According to GGA-PBE, Mn6SiGeC2 (P4/mmm) has a volume of 11 A^3/atom. At the GGA-PBEsol level, corundum-type In2O3 (R-3c) (+2% biaxial strain in the (0001) plane, other dimensions held) shows a mean in-plane stress σ∥ (positive = tensile) of 7.921 GPa. According to GGA-PBE, BaGaGeH (P3m1) has a bulk modulus B of 41 GPa. According to GGA-PBE, V2Se5 (Pmmn) (remark: doubtful: it includes the strain energy of another functional's geometry) has a relative total energy (I4/mmm phase taken as zero) of -104.7 meV/atom. According to PET-MAD-S 1.6 (machine-learned potential), Ga3AlN2P2 (Cm) has an E_f of -0.5 eV atom⁻¹. At the GGA-PBEsol level, PbAlGeH (P3m1) shows a DOS near EF (about ±0.2 eV) of 0.118 states/eV per atom. According to GGA-PBE, Au6SnGe (Pmm2) has an E_f of 0.0 eV atom⁻¹. Experimentally, HfSiO4 (I41/amd) at ambient pressure has a volume of 10.73 Å³/atom (diffraction). According to GGA-PBEsol, hafnium(IV) silicate (P-4m2) (at a pressure of 5 GPa) has a volume of 10 A^3/atom. According to r²SCAN, Ag2Pb2Fe3O6 (C2/m) has a highest spin moment of any atom of 3.390 Bohr magnetons. According to SevenNet-l3i5 (machine-learned potential), PbSi5N8 (R-3m) (+0.75% (0001) biaxial strain) has a volume of 10 A^3/atom. According to r²SCAN, Ni7AuIn4 (P2/m) (under +3% shear between [100] and [010]) has a DOS near EF (about ±0.4 eV) of 0.664 states/eV per atom, an energy relative to the unstrained structure of 1.501 meV/atom and a shearing stress (τ) of 1.072 GPa. According to GGA-PBEsol, GaZn (P-6m2) (remark: doubtful) has a DOS near EF (about ±0.2 eV) of 0.410 states/eV per atom and an average vF of 12.13 10⁵ m/s. At the GGA-PBE level, CaZrTe3 (P63/mmc) shows an E_f of -0.9 eV atom⁻¹. Experiment gives unstrained Si (Fd-3m) a volume of 20.02 Å³/atom (diffraction). According to SCC-DFTB (tight binding), R8 Si (R-3) (-0.5% biaxial strain in the (0001) plane) has a volume of 18 A^3/atom. At the vdW-DF-cx level, CO2 (P3121) (remark: doubtful: it includes the strain energy of another functional's geometry) shows a relative total energy (P6222 phase taken as zero) of -179.4 meV/atom. At the PBE+D3(BJ) level, Pd2Te2SeS (P3m1) shows a DOS near EF (about ±0.2 eV) of 0.422 states/eV per atom, a direction-averaged Drude plasma frequency of 4.999 eV, an ωp (basal plane) of 5.240 eV, a bare c-axis plasma frequency ωp,c of 4.477 eV, a directionally averaged resistivity–mean free path product of 13.42 10⁻¹⁶ Ω m² and a resistivity–mean free path product in the basal plane of 12.25 10⁻¹⁶ Ω m².